In the lab, Cu2ZnSnS4 (I-4) shows a formation enthalpy of -468 kJ/mol (at 298 K, by reaction calorimetry from simple sulphides). According to mBEEF, Cu2ZnSnS4 (Fmm2) (remark: doubtful: it includes the strain energy of another functional's geometry) has an E_form of -0.5 eV atom⁻¹.
According to SG4, SiSn (P-3m1) (remark: doubtful) has a calculated Eg (direct) of 0.170 eV.